First-principles data

DFT-HSE06 run on Cd2Hg2Te3Se in Pmm2 finished: computed E_g^dir = 0.59 eV, computed E_g^SOC = 0.34 eV
DFT-HSE06 run on Ba3O2(O2) in Cmcm finished: computed E_g^dir = 3.16 eV, computed E_g^SOC = 3.10 eV
DFT-r2SCAN run on HgLi2SiC2 in I-42d finished: computed E_g^dir = 1.43 eV
DFT-HSE06 run on AlNa3Te3 in Cmce finished: computed E_g^dir = 3.21 eV, computed E_g^SOC = 3.00 eV
DFT-HSE06 run on Bi2TeO6 in P212121 finished: computed E_g^dir = 3.95 eV, computed E_g^SOC = 3.18 eV
DFT-HSE06 run on Ac2BaTe4 in I-42d finished: computed E_g^dir = 2.22 eV, computed E_g^SOC = 1.86 eV
DFT-r2SCAN run on ZnHfN2 in Pm finished: computed E_g^dir = 2.42 eV
r2SCAN0 run on LaTaO4 in P2/c finished: computed E_g^dir = 6.97 eV, computed E_g^SOC = 6.68 eV, density = 7.79 g/cm³, formation energy with respect to competing phases = -55 meV/atom
DFT-HSE06 run on ZnGe2O5 in P21/c finished: computed E_g^dir = 3.42 eV, computed E_g^SOC = 3.13 eV
DFT-HSE06 run on AlSc2Cu3O6 in P63/mcm finished: computed E_g^dir = 3.77 eV
DFT-HSE06 run on Al3GaO6 in Ia-3 finished: computed E_g^dir = 6.40 eV, density = 4.53 g/cm³, formation energy with respect to competing phases = 56 meV/atom [measured: Al3GaO6 (alloy, R-3c): band gap = 7.88 eV (film, XPS energy-loss onset)]
DFT-HSE06 run on AlAs in P63mc finished: computed E_g^dir = 2.73 eV [measured: AlAs (F-43m): smallest direct gap = 3.02 eV (300 K)]
DFT-HSE06 run on HfSiTe4 in Cmc21 finished: computed E_g^dir = 0.74 eV, computed E_g^SOC = 0.59 eV
DFT-HSE06 run on SrO in P4/mnc finished: computed E_g^dir = 3.96 eV [measured: SrO (NaCl type, Fm-3m): smallest direct gap = 5.79 eV (single crystal, 2 K, direct gap at X point)]
DFT-HSE06 run on Si2Se3S in P21 finished: computed E_g^dir = 3.50 eV
r2SCAN+rVV10 run on ScCsTe3 in Cc finished: computed E_g^dir = 1.51 eV
DFT-HSE06 run on Mg3B2N4 in Ccce finished: computed E_g^dir = 4.27 eV, density = 1.93 g/cm³, formation energy with respect to competing phases = 59 meV/atom
DFT-HSE06 run on Ga2Ge2O7 in P-1 finished: computed E_g^dir = 4.27 eV, computed E_g^SOC = 4.21 eV
DFT-HSE06 run on Ga2SbSe2 in R-3m finished: computed E_g^dir = 0.29 eV, computed E_g^SOC = 0.00 eV
DFT-HSE06 run on AcInO3 in P63cm finished: computed E_g^dir = 3.41 eV, computed E_g^SOC = 3.24 eV
DFT-HSE06 run on Ga2BeGeAs4 in I-42m finished: computed E_g^dir = 1.66 eV, computed E_g^SOC = 1.23 eV, density = 5.08 g/cm³, formation energy with respect to competing phases = 13 meV/atom
DFT-HSE06 run on HAs3O8 in P1 finished: computed E_g^dir = 4.62 eV
DFT-HSE06 run on Nb19GdLaLi3O32 in P1 finished: computed E_g^dir = 0.92 eV
DFT-r2SCAN run on Ta7Li4PoO22 in R-3 finished: computed E_g^dir = 1.06 eV, computed E_g^SOC = 0.84 eV
DFT-HSE06 run on Ba8Zr3Ta4O24 in P-3m1 finished: computed E_g^dir = 4.59 eV
DFT-HSE06 run on Cd3AsI2Br in Pm finished: computed E_g^dir = 1.86 eV, computed E_g^SOC = 1.79 eV
DFT-HSE06 run on YB3O6 in P63/mmc finished: computed E_g^dir = 5.78 eV
DFT-r2SCAN run on Co2MgS4 in Fd-3m finished: computed E_g^dir = 1.31 eV
DFT-HSE06 run on ZnMgO2 in P4/mmm finished: computed E_g^dir = 4.70 eV [measured: ZnMgO2 (alloy, P63mc): band gap = 4.5 eV (film)]
DFT-HSE06 run on Ba2Sn3O8 in C2/m finished: computed E_g^dir = 4.39 eV, computed E_g^SOC = 3.86 eV
DFT-HSE06 run on Nb2LiNaTe4 in Pnnm finished: computed E_g^dir = 1.00 eV, computed E_g^SOC = 0.86 eV
DFT-HSE06 run on CdHgTe2 in I-42d finished: computed E_g^dir = 0.75 eV, computed E_g^SOC = 0.45 eV